According to r2SCAN, monoclinic GaAlO3 (space group Cm, monoclinic) (under uniaxial strain of +0.8% in the [001] direction) has a computed smallest direct gap of 4.069 eV. As measured, GaAlO3 (alloy, R-3c) has a band gap of 6.45 eV (film, XPS energy-loss onset). At the r2SCAN+rVV10 level, trigonal Sn6C5Ge (space group P3m1, trigonal) shows a crystallographic density Dx of 6.629 g/cc, a mean nearest-neighbour distance of 2.222 Å, an a-axis lattice constant of 3.646 Å and a mean first-shell distance at the Sn site of 2.211 Å.